compound; space group; case; functional; remark; calculated bandgap [eV]; measured
sphalerite zinc telluride; -; +0.75% biaxial strain in the (001) plane; GW (G0W0@PBE); -; 1.87; unstrained ZnTe (F-43m): band gap = 2.26 eV (298 K)
SnSiC2; P63mc; +3% shear strain between [1-100] and [0001]; hybrid DFT (HSE06); -; 1.92; -
Fe3Co2; I4/mmm; +2.25% biaxial strain in the (001) plane, other dimensions held; DFT-PBE; -; 0.00; -
Nb3W2Mo; P3m1; -1.6% uniaxial strain along [11-20]; optB88-vdW; -; 0.00; -
SrSnS2; P21/c; -; DFT-PBEsol; -; 1.05; -
GaAlO3; Cm; at 20 GPa; PBE0@PBE; -; 6.24; GaAlO3 (alloy, R-3c): band gap = 6.45 eV (film, XPS energy-loss onset)
Y2ScInN4; I4/mmm; -; DFT (r2SCAN); -; 1.00; -
mercuric sulfide; P3221; -; hybrid DFT (HSE06); -; 2.80; band gap = 2.0 eV (hexagonal, 300 K)
Na5CoSO2; P4/mmm; -1.5% biaxial strain in the (001) plane, other dimensions held; PBE0; -; 3.31; -
divanadium hydride; C2/m; +1% biaxial strain in the (001) plane; DFT-PBEsol; -; 0.00; unstrained VH0.5 (alloy): band gap = 0 eV (a metal, no gap)
W2Mo2SSe7; P3m1; -2.4% biaxial strain in the (0001) plane, other dimensions held; optB88-vdW; -; 0.56; -
B2 ScPt; Pm-3m; -; rev-vdW-DF2; -; 0.00; band gap = 0 eV (CsCl type, a metal, no gap)
SnPb5Si2; P3m1; -; DFT-PBE; -; 0.00; -
CaTiO3; Pnma; on the lattice of CaMnO3; hybrid DFT (HSE06); -; 4.02; unstrained CaTiO3 (orthorhombic, Pnma): band gap = 3.6 eV
zirconium germanate; Cmmm; -; PBEsol0; -; 3.75; -
BaPbHf2O6; P4/mmm; +1.6% biaxial strain in the (001) plane, other dimensions held; DFT-PBEsol; -; 3.23; -
SrBrI; -; freestanding sheet; DFT-PBE; -; 4.49; -
SnZnSSe; P-6m2; at 4 GPa; HSE06@PBE; -; 0.66; -
Si2CSn; Pmm2; at 3 GPa; DFT-PBE; -; 0.00; -
TiSiC2; R3m; +1.5% biaxial strain in the (0001) plane, other dimensions held; DFT-PBEsol; -; 1.25; -
K2NiF4-type Sr2HfO4; -; -0.8% biaxial strain in the (100) plane; DFT-PBE; -; 3.67; -
HgZnSeTe; R3m; -3% biaxial strain in the (10-10) plane, other dimensions held; DFT (LDA); -; 0.00; -
K2Na2PBr; P4mm; -; GW (G0W0@PBE); -; 0.72; -
Sr2BiNbO6; Pmm2; -; HSE06@PBE; -; 2.75; -
SnGeSi; Imm2; +3% uniaxial strain along [100], other dimensions held; LAK; doubtful: so small a gap may close between the k-points; 0.02; -
HfZrSnS6; P3m1; -; DFT-PBE; -; 0.73; -
CsSnI2Br perovskite; P4/mmm; +2% uniaxial strain along [100], other dimensions held; DFT (LDA); doubtful: the gap is so narrow that the bands may be crossed or inverted; 0.12; unstrained CsSnI2Br (phase not stated): optical gap = 1.37 eV (Tauc plot)
In5GaN6; P3m1; -; hybrid DFT (HSE06); -; 0.86; -
lanthanum lutetium oxide; P3m1; +1.5% biaxial strain in the (0001) plane; DFT-PBE; -; 4.05; unstrained LaLuO3 (perovskite, Pnma): optical gap = 5.6 eV
strontium zinc oxide; P3m1; at 0.5 GPa; DFT-PBE; -; 1.26; SrZnO2 (Pnma): band gap = 3.95 eV (nanostructure, optical absorption edge)
Zn2SSe; Cm; +1% biaxial strain in the (100) plane, other dimensions held; DFT-PBEsol; -; 1.50; -
CdGeO2; Pnma; -; HSE06@PBE; -; 2.61; -